First-principles data

trigonal BaMg$_2$P$_2$ (11-20) surface [P-3m1], against: water by HSE06, as a correction to r2SCAN+rVV10 => ionisation energy by HSE06 4.38 eV, electron affinity by HSE06 2.59 eV
Cd4TeSe3 [Pmm2] by r2SCAN => net magnetic moment 0.0 μB per atom
rhombohedral Zr$_{35}$Ti$_{36}$FeAl$_{36}$ [R-3m], non-spin-polarized by r2SCAN => volume 18 Å³ per atom
Ta54F [P-4m2], no spin by r2SCAN => density 16.48 g/cm³, cohesive energy 7.85 eV/atom, states at Fermi level 1.143 per eV per atom
Mn3FeAl4 [P4/mmm], (103) surface by r2SCAN => surface energy 1.7 J/m²
AgSbS [Pnma] by r2SCAN => density 5.34 g/cm³, energy above competing phases 39 meV/atom, cohesive energy 2.93 eV/atom
LaAsS4 [P21/m] by rev-vdW-DF2 => computed least direct gap 1.30 eV
Sr2Mg12Pt7 [P-6], compare: mixture by PBEsol => band gap in PBEsol 0.00 eV
rhombohedral CdAl$_2$O$_4$ [R3m], non-spin-polarized by r2SCAN => volume 11 Å³ per atom
trigonal Fe$_2$Si [P-3m1] by r2SCAN => energy of the cheapest swap of two unlike atoms 0.74 eV
6H-Ba$_3$ScIr$_2$O$_9$ by r2SCAN => formation energy -2.4 eV per atom
orthorhombic Rh$_5$Pb$_3$ [Pbam] by r2SCAN => volume 17 Å³ per atom
orthorhombic Zn$_2$TaN$_3$ [Cmc2$_1$] by HSE06 => computed least direct gap 3.58 eV, computed band gap with spin-orbit coupling 3.45 eV [experiment: Zn2TaN3 (alloy, P63mc): band gap = 2.4 eV (film, UV-Vis absorption)]
tetragonal CuIn$_2$AsTe$_2$ [I-4m2] by r2SCAN => computed band gap 0.1 eV
hexagonal Sc$_2$Ir$_{12}$Ge$_7$ [P-6] by r2SCAN (remark: with most of the surface rearranged) => elongation of the equilibrium shape 1, flatness of the equilibrium shape 1.061, mean surface energy of the equilibrium shape 1.72 J/m², formation energy of a 5 nm particle -0.225 eV per atom, sphericity of the equilibrium shape 0.94
rhombohedral AlVO$_3$ [R-3] by r2SCAN (remark: the magnetic order is undecided) => largest atomic moment 1.46 μB, magnetisation 0.00 T
Ag3Cu3P2S8 [P1], interstitial Cu by r2SCAN, against HSE06's band edges => defect's donor level, below the conduction-band bottom 0.66 eV, defect's acceptor level, above the valence-band top 1.68 eV, defect's deepest level, from the nearer band edge 0.66 eV
CaIrO4 [P21] by r2SCAN => volume 12 Å³ per atom
monoclinic Sc$_2$PdGe [P2$_1$/m] by r2SCAN => bulk modulus 102 GPa
monoclinic WGeAs [C2/m] by r2SCAN => volume 17 Å³ per atom
monoclinic Ag$_2$Al$_2$TeS$_3$ (001) surface [C2] by r2SCAN => surface energy 0.4 J/m²
Sr7AgZr8(BO3)16 [P-1] by r2SCAN0 (remark: the magnetic order is undecided) => largest atomic moment 0.58 μB, magnetisation 0.01 T
triclinic Ti$_7$W(CO$_3$)$_{16}$ (-111) surface [P-1] by r2SCAN (remark: may be polar) => surface energy 0.5 J/m²
tetragonal MgGeAs$_2$ [I-42d] by PBEsol => bulk modulus 57 GPa
rhombohedral BaNi$_4$O$_8$ [R-3m] by r2SCAN+U => volume 14 Å³ per atom
monoclinic NaGaP (001) surface [C2/m] by r2SCAN+rVV10 => surface energy 0.4 J/m²
monoclinic SrRh$_3$P$_2$ (201) surface [C2/m] by r2SCAN => work function 2.2 eV
Tl5Pb [Cmmm] by r2SCAN => formation energy 0.0 eV per atom
Zr2FeGa8 [P4/mmm] by r2SCAN => shear modulus 50 GPa, Young's modulus 129 GPa
tetragonal Rb$_2$CdSnTe$_4$ [I-42m] by HSE06+D3 => volume 34 Å³ per atom
hexagonal V$_3$S$_4$ [P6$_3$/m] by r2SCAN => share of the equilibrium shape on {0001} 4 %
tetragonal BaBeS$_2$ [I-42d] by HSE06 => computed least direct gap 3.09 eV, computed band gap with spin-orbit coupling 3.09 eV, density 4.00 g/cm³, energy above competing phases 140 meV/atom